TiHf₂S₄Se₂ (space group P-3m1, #164) was studied in r2SCAN+rVV10, where its mean atomic volume equals 22 Å³ per atom.
Measurements on unstrained Ag3Sn (Pmmn) find a volume of 18.49 Å³/atom (diffraction). Within r2SCAN+SOC, epsilon-Ag₃Sn (space group Pmmn, #59) (+1.5% uniaxial strain along [010]) is found to have a mean atomic volume of 19 Å³ per atom.